{"formula": "HfSiO₄", "sg": "Cmmm, #65", "case": "(001) plane strained biaxially by -2%", "observed": "unstrained HfSiO4 (I41/amd): highest zone-centre phonon = 1022 cm⁻¹ (powder, Raman spectroscopy)", "xc": "PET-OMAD-S (machine-learned potential)", "remark": "without LO-TO splitting", "highest phonon wavenumber at q = 0 (without LO–TO splitting) [cm-1]": 892}